compound, symmetry, system, theory, remark, result, observed
LiNiO2, "P2/c, monoclinic", -, r²SCAN+U, -, energy of formation -1.51 eV/atom, "LiNiO2 (R-3m): formation enthalpy -593.2 kJ/mol, or -1.537 eV/atom (powder, 298 K, high-temperature oxide melt drop solution calorimetry)"
Pd3As, I-4, -, DFT-PBE, -, volume 15.7 Å³/atom, -
Lu2GeO5, C2/c, -, DFT-HSE06, -, volume 13.8 Å³/atom, -
PdSe2, Pa-3, -, DFT-r2SCAN, -, shear modulus 14 GPa; Young's modulus 39 GPa, -
Pb2I3Cl, R3, -, DFT-PBE, -, net moment 0.00 μB/atom, -
Co2NiPd, "P42/mmc, tetragonal", -, DFT-r2SCAN, -, energy of formation 0.04 eV/atom, -
LaBi, P4/mmm, no spin, DFT-r2SCAN, -, energy of formation -1.04 eV/atom, "LaBi (NaCl type, Fm-3m): formation enthalpy -53 kcal/mol"
MgZr3Pd4, "Im-3m, cubic", -, DFT-r2SCAN, -, volume 18.1 Å³/atom, -
CuMn2F6, "P42/mnm, tetragonal", -, r²SCAN+U, the magnetic order is undecided, largest atomic moment 4.20 μB; magnetisation 0.92 T; lead of parallel spins over the best other order -37.8 meV per magnetic atom, -
LaFeSb3, "Pbcm, orthorhombic", -, DFT-r2SCAN, -, largest atomic moment 2.81 μB; magnetisation 0.00 T; size of the spin polarisation at Fermi level 0.0 %; lead of parallel spins over the best other order -62 meV per magnetic atom, -
Na2CoFe2O5, Pc, -, DFT-r2SCAN, -, energy of formation -1.61 eV/atom, -
Na5LiSb2, Pmmn, -, DFT-r2SCAN, -, net moment 0.00 μB/atom, -
(NH4)2NaVF6, "Fm-3m, cubic", -, DFT-r2SCAN, the magnetic order is undecided, net moment 0.00 μB/atom, -
CeAuIn, "P-62m, hexagonal", -, DFT-PBE, -, density 10.06 g/cm³; energy above competing phases -20 meV/atom; cohesive energy 3.88 eV/atom; states at Fermi level 2.49 per eV per atom, -
WIrB4, "Pmma, orthorhombic", -, DFT-r2SCAN, -, energy of formation -0.29 eV/atom, -
LiPr2RuO6, P21/c, -, DFT-r2SCAN, -, volume 12.2 Å³/atom, -